First-principles data

trigonal SnSiGe2 in P3m1, Bi substituting for Ge (site 2 of 8), 1 in 24 by r²SCAN -> a-axis lattice constant 4.130 Å, cell parameter along the c axis 27.44 Å, mean distance between the dopant and its 4 nearest neighbours 2.862 Å, volumetric strain based on volume per atom 1.723 %
(110) tetragonal RuMn4Hf5 surface in P4/mmm, 6.7 Å film by HSE06 -> net magnetization 1.11 μB per atom
rhombohedral TaZrC2 in R-3m, Ti substituting for Zr, 1 in 8 by BEEF-vdW (remark: doubtful: it includes the strain energy of another functional's geometry) -> ΔE_sub 0.33 eV
hexagonal InCuSc in P-62m by r²SCAN -> heat of formation -0.45 eV atom⁻¹
(010) orthorhombic In3Rh2Ir surface in Cmmm, 6.6 Å film by PBEsol -> density of states within about 0.2 eV of the Fermi energy 0.723 states/eV per atom
(0001) trigonal Co3Si2 surface in P-3m1, 9.3 Å film by r²SCAN (remark: doubtful: it includes the strain energy of another functional's geometry) -> surface formation energy 2.15 J/m^2
monoclinic Cd2HgMgS4 in Cm by PBE0 -> calculated electronic band gap 2.45 eV
triclinic NbBiMnO5 in P1, Pb substituting for Bi, 1 in 4 by HSE06 -> a-axis lattice constant 5.407 Å, unit-cell parameter b 7.201 Å, cell parameter along the c axis 7.331 Å, mean distance between the dopant and its 5 nearest neighbours 2.450 Å, volumetric strain based on volume per atom 0.061 %
tetragonal zirconium monosulfide in P4/nmm, Mg substituting for Zr, 1 in 16 by HSE06 (remark: doubtful) -> ΔE_sub 0.72 eV
(100) tetragonal InZrSc surface in I4mm, 8.2 Å film by r²SCAN -> density of states within about 0.2 eV of the Fermi energy 1.045 states/eV per atom
hexagonal InAuZr in P-62m by PBEsol -> lowest optical phonon frequency at Γ (imaginary shown as negative) -31.78 cm-1
InAlS3 in Cmc21, sheet, 3 layers by r²SCAN+D3(BJ) -> E_vac − E_CBM 4.51 eV
Sb2AsS2 in C2/m, B substituting for As, 1 in 6 by HSE06+D3(BJ) -> calculated maximum gap around the Fermi energy 0.903 eV, calculated ε(lowest unoccupied) − ε(highest occupied) 0.903 eV
(001) monoclinic Sc2NO surface in C2/c, 11.1 Å film by r²SCAN+rVV10 -> surface formation energy 1.64 J/m^2
(10-10) trigonal Ga2Pd2ScLa surface in P-3m1, 15.4 Å film by r²SCAN+SOC -> calculated electronic band gap 0.00 eV
rhombohedral Sn2HfS3Se3 in R3 by PET-MAD-S 1.6+D3(BJ) (machine-learned potential) -> elastic tensor component C44 10.26 GPa, Hill-averaged Poisson ratio 0.256
orthorhombic Fe4EuCaSi4 in Cmmm by PBEsol -> bulk elastic modulus 121 GPa
(11-20) trigonal HgSnS2 surface in P-3m1, 3.6 Å film by rev-vdW-DF2 -> E_vac − E_CBM 3.97 eV
ZnO2 in Pa-3, Pd substituting for Zn, 1 in 16 by PET-OMat-S (machine-learned potential) -> ΔE_sub 2.47 eV
SrZn2As2 in I4/mmm by r²SCAN -> volume per atom 21.7 Å3/atom
(11-20) rhombohedral NiCoFe2 surface in R3m, 7.4 Å film by PBEsol (remark: doubtful: the cells may differ in a second way, such as a distortion that only some of them made, so their differences needn't come from the stated change) -> surface formation energy 2.69 J/m^2
hexagonal Zn2Sc in P63/mmc by r²SCAN -> a-axis lattice constant 5.219 Å, cell parameter along the c axis 8.404 Å; vs observed: a = 5.251, c = 8.477 Å (single crystal, single-crystal diffraction)
(10-10) hexagonal GaPd2Ba surface in P63/mmc, 11.4 Å film by r²SCAN -> density of states within about 0.2 eV of the Fermi energy 0.645 states/eV per atom
BeZn2SeTe2 in P3m1 by LDA (remark: doubtful: it includes the strain energy of another functional's geometry) -> heat of formation -0.45 eV atom⁻¹
Co3PdNi in Cmcm, (010) surface, 11.2 Å film by r²SCAN+rVV10 (remark: doubtful: it includes the strain energy of another functional's geometry) -> surface formation energy 2.11 J/m^2
InSiTe3, sheet by HSEsol -> hole eff. mass (directional harmonic avg.) 0.326 m₀
Co4ZrNbGe4 in Cmmm by HISS+SOC -> volume per atom 13.6 Å3/atom
trigonal Zn3HgS3Se in P3m1 by r²SCAN -> heat of formation -0.74 eV atom⁻¹
(001) monoclinic Pt3V surface in P21/m, 8.9 Å film by PBEsol -> surface formation energy 2.09 J/m^2
monoclinic Co2RuHfB in P2/m, Ag substituting for Ru, 1 in 6 by PBEsol -> density of states within about 0.4 eV of the Fermi energy 0.489 states/eV per atom, electron spin polarization in an energy window around E_F -17.00 %, M_tot per cell 2.822 μB, largest local spin magnetic moment μ_spin 0.343 μB
Ti2GaC in R-3m, (11-20) surface, 6.1 Å film by PBEsol -> surface formation energy 2.64 J/m^2
CaGa2Sn in Pnma, (001) surface, 11.3 Å film by HISS -> calculated electronic band gap 0.00 eV